formula, space group, case, method, remark, result, experiment
ZrNi2As2, I4/mmm, -, rSCAN, doubtful: it includes the strain energy of another functional's geometry, ΔEf -0.59 eV/atom, -
Pt2Sn3, P2_1/m, "ε_biax = +3% in the (010) plane, all other strains zero", r2SCAN, -, mean nearest-neighbour (NN) spacing 2.713 Å; distance from platinum to the closest atom in its first coordination shell 2.703 Å; first-shell Pt bond distance (max.) 3.561 Å, -
Sc4AsSb2Bi, P2/m, -, HSE06, doubtful: it includes the strain energy of another functional's geometry, ΔEf -1.14 eV/atom, -
RuRh4Ni5, P3m1, (0001)-plane biaxial strain: +2.25%, r2SCAN, -, volume per atom 12.7 A^3/atom, -
PtSe2, R-3m, -, rev-vdW-DF2, -, bulk modulus K 40 GPa, -
Ir3AgCu2Al2, Pmmm, -, HSE06, -, ΘD (elastic) 365.1 K, -
YCuC, P4_2/mmc, -, LDA, doubtful: it includes the strain energy of another functional's geometry, ΔEf -0.19 eV/atom, -
Ba3In2O6, I4/mmm, -, PBEsol, -, calculated VBM–CBM gap 0.95 eV, "band gap = 2.8 eV (tetragonal, powder)"
CuCoAl2, P4/mmm, -, HLE17, -, electronic DOS in a window of about ±0.2 eV centered on the Fermi energy 0.497 states/eV per atom; mean carrier speed at the Fermi energy 5.030 10⁵ m/s, -
AgInSn, F-43m, -, LDA, -, elastic stiffness c44 13.37 GPa; Poisson's ratio (Hill) 0.415; polycrystalline longitudinal sound velocity 3.359 km s⁻¹; shear sound speed (polycrystalline) 1.282 km s⁻¹; ΘD (elastic) 151.1 K, -
GeSb4Se7, P-3m1, under 8 GPa, LDA, -, volume per atom 21.9 A^3/atom, -
Ca4Hf3TiO11, Pm, -, r2SCAN+rVV10, -, electronic DOS in a window of about ±0.4 eV centered on the Fermi energy 0.150 states/eV per atom, -
β-Y2Si2O7, C2/m, -, HSE06, -, volumetric mass density 4.014 g cm⁻³; mean nearest-neighbour (NN) spacing 1.739 Å; unit-cell parameter a 6.863 Å; cell parameter along the b axis 8.998 Å; c-axis lattice parameter 4.737 Å; β (conventional cell) 101.9 °, "density = 4.02 g/cm³ (β, theoretical (X-ray) density), a = 6.9, b = 8.98, c = 4.72 Å (on the paper's own axes)"
MgZrCd, P4/nmm, -, PBEsol, -, lowest optical-branch frequency at the BZ center (negative for an imaginary mode) 57.69 cm^-1, -
V3Mn2ReCo3Pt3, P-1, -, PBEsol, doubtful, unit-cell parameter a 5.156 Å; cell parameter along the b axis 5.225 Å; c-axis lattice parameter 6.372 Å; volumetric mass density 13.44 g cm⁻³; mean nearest-neighbour (NN) spacing 2.566 Å; distance from cobalt to the closest atom in its first coordination shell 2.558 Å, -
CsPbBr3, I4/mcm, -, TPSS, doubtful: it includes the strain energy of another functional's geometry, ΔEf -1.41 eV/atom, -
CuPtAgAl, F-43m, -, HSE06, doubtful: the cell is unstable against strain in DFT, elastic stiffness c11 127.1 GPa; elastic stiffness c12 161.9 GPa; elastic stiffness c44 52.32 GPa, -
MnCN2, P-6m2, constrained to the FeCN2 lattice, HSE06, doubtful, calculated VBM–CBM gap 1.60 eV, "unstrained MnCN2 (R-3m): band gap = 3.4 eV (powder, 295 K, N K-edge X-ray emission and absorption)"
Co2FePtNi4Pd4, P1, -, PET-OMat-S (machine-learned potential), -, volume per atom 13.0 A^3/atom, -
Sr2CdSb2, Cmc2_1, -, LDA, doubtful: it includes the strain energy of another functional's geometry, ΔEf -0.86 eV/atom, -
C19Cr2Fe3O19Sb2, P-1, "-3% [010] uniaxial strain, lateral dimensions fixed", r2SCAN, doubtful, reciprocal of the direction-averaged inverse hole effective mass 3.959 mₑ, -
RbNa2Bi, Pmmn, -, SG4, -, ΔEf -0.33 eV/atom, -
Cu3SO4F, P-43m, -, SevenNet-l3i5 (machine-learned potential), -, volume per atom 11.2 A^3/atom, -
Pt4MgGa5, Cm, -, HSEsol, -, calculated VBM–CBM gap 0.00 eV, -
In4NPSb2, R3m, (0001)-plane biaxial strain: +1.5%, r2SCAN, -, electronic DOS in a window of about ±0.2 eV centered on the Fermi energy 0.115 states/eV per atom; E_strained − E_unstrained 3.309 meV/atom; average in-plane stress (σxx + σyy)/2 (tensile > 0) 1.397 GPa, -
C11H20N2S3, P1, -, rVV10, doubtful, CBM effective mass 4.80 mₑ, -
Cu3Ti, Pmmn, -, PBEsol, -, electronic DOS in a window of about ±0.2 eV centered on the Fermi energy 0.650 states/eV per atom, -
Hg4Zn2SeTe5, Cm, -, M06-SX, -, calculated VBM–CBM gap 0.48 eV, -
TiNiCo2, P4/mmm, -, RPA@PBEsol, doubtful: it includes the strain energy of another functional's geometry, ΔEf -0.26 eV/atom, -
CaTiPb2O6, P4mm, +0.75% biaxial strain in the (001) plane, GLLB-SC, -, calculated VBM–CBM gap 1.61 eV, -
YRu3AlSn, P63/mmc, -, LDA (VWN), doubtful: it includes the strain energy of another functional's geometry, energy relative to the P-6m2 ordering 22.13 meV/atom, -
W6NiGa, Pm-3, (110)-plane biaxial strain: +2.4%, OFR2, -, electronic DOS in a window of about ±0.2 eV centered on the Fermi energy 0.599 states/eV per atom, -